Calculated properties

- ordered Ga₀.₅In₀.₅N (R3̄m, rhombohedral): PBE calculated E_g (direct) 0.702 eV [measured: Ga0.5In0.5N (alloy, wurtzite, P63mc): band gap 1.75 eV (film, 295 K, optical absorption)]
- Ge3SiO8 (C2): GW (G0W0@PBE) calculated E_g (direct) 6.734 eV
- GeSiO4 (P63mc): mBJ calculated E_g (direct) 7.097 eV
- YScAl₂O₆ (P3̄m1, trigonal): r2SCAN calculated E_g (direct) 4.981 eV